First-principles data

| formula | symmetry | observed | method | remark | average volume per atom [Å³/atom] |
|---|---|---|---|---|---|
| LiAlSi2O6 | C2/c | volume = 9.73 Å³/atom (297 K, diffraction) | rev-vdW-DF2 | - | 9.9 |
| geikielite (MgTiO3) | R-3 | volume = 10.26 Å³/atom (diffraction) | vdW-DF2 | - | 10.9 |
| AuCu3-type YPd3 | - | volume = 16.89 Å³/atom (diffraction) | PBE | - | 17.6 |
| pyrite-type SiP2 | Pa-3 | volume = 15.36 Å³/atom (diffraction) | PBEsol | - | 15.4 |
| Bi2Mo2O9 | P21/c | volume = 14.81 Å³/atom (diffraction) | RPBE | - | 16.8 |
| LaCuOTe | P4/nmm | - | BEEF-vdW | - | 21.1 |
| L12 TmIn3 | - | volume = 22.10 Å³/atom (diffraction) | revPBE | - | 25.4 |
| FeBr2 | P-3m1 | volume = 25.63 Å³/atom (293 K, diffraction) | PBE+U | - | 30.7 |
| phenacite-type Zn2GeO4 | - | volume = 13.41 Å³/atom (diffraction) | rev-vdW-DF2 | - | 13.6 |
| PdSn2 | I41/acd | volume = 21.37 Å³/atom (diffraction) | HSE06 | - | 21.7 |
| orthorhombic EuMnO3 | - | volume = 11.67 Å³/atom (diffraction) | PBEsol | - | 10.8 |
| MoPt2-type VPt2 | - | volume = 14.39 Å³/atom (diffraction) | rev-vdW-DF2 | - | 14.5 |
| beta-HfB2O5 | - | - | HSEsol | - | 8.3 |
| KInSe2 | C2/c | volume = 31.17 Å³/atom (diffraction) | vdW-DF3-opt2 | it relaxed far from the starting structure | 31.5 |
| B1 FeO | - | volume = 10.12 Å³/atom (298 K, diffraction) | PBEsol | - | 9.3 |
| alpha-MoO3 | - | volume = 12.69 Å³/atom (diffraction) | PBE | it relaxed far from the starting structure | 15.2 |
| β-FeSe | P4/nmm | volume = 19.66 Å³/atom (295 K, diffraction) | revTPSS | - | 19.3 |
| AuIn2 | Fm-3m | volume = 22.91 Å³/atom (diffraction) | optB86b-vdW | - | 24.2 |
| Lu | P63/mmc | volume = 29.69 Å³/atom (diffraction) | LDA | - | 26.0 |
| diamond cubic Sn | - | volume = 34.19 Å³/atom (diffraction) | RPBE | - | 38.1 |
| alamosite (PbSiO3) | - | volume = 14.79 Å³/atom (diffraction) | RPBE | - | 16.7 |
| pyrite-type SiAs2 | - | volume = 18.21 Å³/atom (diffraction) | r2SCAN-L | - | 18.8 |
| palmierite-type Sr3(PO4)2 | - | volume = 12.76 Å³/atom (diffraction) | r2SCAN | - | 12.8 |
| Tm2ZnS4 | Pnma | volume = 23.21 Å³/atom (diffraction) | SCAN | - | 22.8 |
| orthorhombic BaBr2 | - | volume = 33.90 Å³/atom (diffraction) | HSE06 | - | 34.9 |
| Cs2HgSe2 | Pbam | volume = 39.83 Å³/atom (100 K, diffraction) | vdW-DF-cx | - | 39.8 |
| demicheleite-(I) (BiSI) | - | volume = 29.62 Å³/atom (diffraction) | rev-vdW-DF2 | - | 30.8 |
| cubic ZnS | - | volume = 19.78 Å³/atom (diffraction) | PBEsol | - | 19.2 |
| cubic CaZrO3 | Pm-3m | volume = 12.99 Å³/atom (diffraction) | HSE06+D3 | - | 13.5 |
| α-Na3AlF6 | - | volume = 11.79 Å³/atom (295 K, diffraction) | r2SCAN+rVV10 | - | 11.3 |
| ScNi | Pm-3m | volume = 15.94 Å³/atom (diffraction) | rVV10 | - | 16.0 |
| PtHg | P4/mmm | volume = 16.88 Å³/atom (diffraction) | optB86b-vdW | - | 17.6 |